Computed values

r²SCAN run on LiPdZnGe (F4̄3m) finished: enthalpy of formation = -0.42 eV per atom
PBEsol run on ScMgP₈ (C2) finished: ρ = 2.76 g/cm³, Fermi-level density of states = 0.29 per eV per atom
r²SCAN run on CsTaO3 (Pm-3m) finished: calculated band-gap energy = 2.27 eV
r²SCAN run on Na₂SrZnSb₂ (P2₁/m) finished: enthalpy of formation = -0.73 eV per atom
HSE06 run on ordered Zr₀.₅Ti₀.₅O₂ (Pc) finished: calculated minimum direct band gap = 4.82 eV; vs expt.: Zr0.5Ti0.5O2 (alloy, Pbcn): band gap = 3.65 eV (diffuse reflectance at room temperature)
phonons alone in r²SCAN, at 300 K run on NaPdH₃ (Pm3̄m) finished: electron λ_mfp (300 K, r2SCAN) = 64.5 nm
r²SCAN run on CsY₃Zn₄Te₂ (P6₃/mmc) finished: net magnetization = 0.00 μ_B/atom
r²SCAN run on CsAcGeSe₄ (P2₁) finished: ρ = 5.15 g/cm³, energy relative to competing phases = -53 meV per atom, E_coh = 4.05 eV per atom
r²SCAN run on InNbF6 (R-3) finished: average volume per atom = 16.2 Å3/atom
r²SCAN+rVV10, averaged at 300 K run on KTlBi₂S₄ (Imma) finished: average effective mass of holes = 0.19 m0
r²SCAN run on marcasite-type nickel diantimonide finished: solar absorptance αs (flat surface) = 39 %, localised surface plasmon Q factor (−ε1/ε2) for 555 nm light = 0.00, spectral reflectance at 555 nm = 62 %, daylight transmittance at a film thickness of 10 nm = 12 %, reflectivity difference ΔR between polarisations at λ = 555 nm = 4 points
r²SCAN run on Zr₃Ir (I4̄2m) finished: highest magnetic moment on any atom = 0.14 μB, μ_0M_s = 0.03 T, unsigned degree of spin polarisation at EF = 8 %, lowest energy among non-FM spin configurations, referenced to FM = 5 meV per magnetic atom
r²SCAN, for the best-conducting or the mean polarisation run on Li₂IrSi₃ (P6₃/mmc) finished: lowest plasmon energy (best-conducting or mean polarization) = 1.41 eV
r²SCAN+rVV10 run on Na3In4Te8 (P422) finished: average volume per atom = 32.2 Å3/atom
r²SCAN+rVV10 run on Cs₂GaSbCl₆ (Fm3̄m) finished: net magnetization = 0.00 μ_B/atom
r²SCAN with independent particles and HSE06's gap run on Ba₃SnO₃Te (P6₃mc) finished: electronic contribution to the relative permittivity at the independent-particle level = 4.76, spread of the absorption onset energy E_onset between polarisations = 0.03 eV, theoretical maximum solar cell efficiency for a film 500 nm thick = 6.1 %, abs. coeff. (589 nm) = 0.00 per μm
r²SCAN+rVV10 run on Rb₂Au₃TlSb₂ (R3̄m) finished: ρ = 8.19 g/cm³, energy relative to competing phases = 70 meV per atom, E_coh = 2.93 eV per atom
r²SCAN, from the Fermi surface run on Heusler Pd₂MnIn finished: average plasma frequency ωp = 7.35 eV
r²SCAN+rVV10 run on BSeBr (Cc) finished: enthalpy of formation = -0.30 eV per atom
r²SCAN run on Ca₄AsCl₅ (P3̄m1) finished: enthalpy of formation = -2.43 eV per atom
r²SCAN run on Tl₂Zr(BO₃)₂ (R3̄m) (remark: or more) finished: largest principal effective mass of holes = 50 m0
HSE06 run on Na₃HO (R3̄m) finished: calculated band-gap energy = 3.88 eV
r²SCAN, for the best-conducting or the mean polarisation run on Sc₂Al (P6₃/mmc) finished: lowest plasmon energy (best-conducting or mean polarization) = 13.82 eV
r²SCAN run on PbSn₃Te₄ (Pm3̄m) finished: compression modulus = 43 GPa